When Si substituting for Ga (site 2 of 2) in Ga3AlAs4 (Pmm2) (1 in 12) is calculated with LDA, the calculated maximum gap around the Fermi energy is 0.746 eV and the calculated E_gap (HOMO-LUMO) is 0.000 eV. Experiment gives Ga0.75Al0.25As (alloy, F-43m) a band gap of 1.81 eV (film, 300 K, direct, reflectivity).

When Se substituting for Ga in InGaZnO4 (R3m) (1 in 4) is calculated with DD-r2SCANH, the calculated maximum gap around the Fermi energy is 2.546 eV, the calculated E_gap (HOMO-LUMO) is 2.546 eV, the net spin magnetization integrated over the cell is 1 Bohr magnetons and the largest single-site spin moment (m_max) is 0.456 Bohr magnetons. When undoped InGaZnO4 (phase not stated) is measured, the band gap is 3.4 eV.

When a neutral O vacancy (VO) (5-fold site) in orthorhombic Fr2O4TaTl (Imm2) (32-atom cell) is calculated with LDA, the calculated maximum gap around the Fermi energy is 1.883 eV and the calculated E_gap (HOMO-LUMO) is 1.459 eV.

When a neutral O vacancy in stishovite (SiO2) (P42/mnm) (24-atom cell) is calculated with B3LYP, the calculated maximum gap around the Fermi energy is 5.468 eV and the calculated E_gap (HOMO-LUMO) is 5.468 eV. When undoped SiO2 (P42/mnm) is measured, the optical gap is 8.75 eV (single crystal, 290 K, optical absorption threshold).

We ran DSH on monoclinic C16Ge2K6N18Pt3 (C2/m) (middle pair) and found that its calculated maximum gap around the Fermi energy is 6.080 eV and its calculated E_gap (HOMO-LUMO) is 6.080 eV.

When a neutral Cu interstitial (Cu_i) in rhombohedral Ga2HfMgO6 (R3) (40-atom cell) is calculated with HSE06, the calculated maximum gap around the Fermi energy is 2.780 eV and the calculated E_gap (HOMO-LUMO) is 0.000 eV.

We ran HSE06 on a neutral Lu vacancy (VLu) in monoclinic GeLu2O7Si (Cm) (33-atom cell) and found that its calculated maximum gap around the Fermi energy is 3.853 eV, its calculated E_gap (HOMO-LUMO) is 1.891 eV, its net spin magnetization integrated over the cell is 3 Bohr magnetons and its largest single-site spin moment (m_max) is 0.736 Bohr magnetons.

We ran BLYP on YSc2InN4 (Imma) and found that its calculated maximum gap around the Fermi energy is 0.868 eV and its calculated E_gap (HOMO-LUMO) is 0.868 eV.